We ran r2SCAN on CdAuGa in #62 and found that its volume is 19.1 Å3/atom. We ran PBEsol+D3 on LaAgGe2Al in #119 and found that its volume is 19.8 Å3/atom. When Co2Ag2CuRh in #12 is calculated with r2SCAN, the volume is 14.0 Å3/atom. We ran LDA on rock-salt magnesium sulphide and found that its volume is 17.3 Å3/atom. In experiments on it, the volume is 17.61 Å³/atom (diffraction). We ran PET-MAD-S 1.6 (machine-learned potential) on Ti2TaC in #194 (P = 15 GPa) and found that its volume is 13.2 Å3/atom. When Fe4MnAl2 in #166 (P = 2 GPa) is calculated with PBEsol, the volume is 11.5 Å3/atom. We ran MACE-MPA-0 (machine-learned potential) on TiRu4Al3 in #65 and found that its volume is 13.9 Å3/atom. We ran SevenNet-l3i5+D3(BJ) (machine-learned potential) on β-NaFeO2-type zinc germanium nitride (ε_[100] = +2.25%, uniaxial) and found that its volume is 11.6 Å3/atom. In the lab, unstrained ZnGeN2 (Pna21) shows a volume of 11.40 Å³/atom (diffraction). When In5N3As2 in #139 (P = 3 GPa) is calculated with PBEsol, the volume is 16.9 Å3/atom. We ran SevenNet-l3i5 (machine-learned potential) on Nb5CoRu5Pt in #44 and found that its volume is 15.6 Å3/atom. We ran r2SCAN on CdRuNi2C in #123 and found that its volume is 12.0 Å3/atom. When CdMn3Se2Te2 in #160 is calculated with MACE-MPA-0 (machine-learned potential) (remark: not the ground state), the volume is 30.5 Å3/atom. When zinc metasilicate in #72 (ε_[001] = -1%, uniaxial) is calculated with MS1, the volume is 14.1 Å3/atom. In the lab, unstrained ZnSiO3 (C2/c) shows a volume of 11.05 Å³/atom (diffraction). When C3Te8 in #2 (P = 1 GPa) is calculated with rVV10, the volume is 28.6 Å3/atom. We ran SevenNet-0+D3(BJ) (machine-learned potential) on Ba3ZnSe4 in #167 (ε_[0001] = +0.8%, uniaxial) and found that its volume is 32.2 Å3/atom. We ran LDA on HfVNi4 in Pmmn and found that its volume is 12.1 Å3/atom.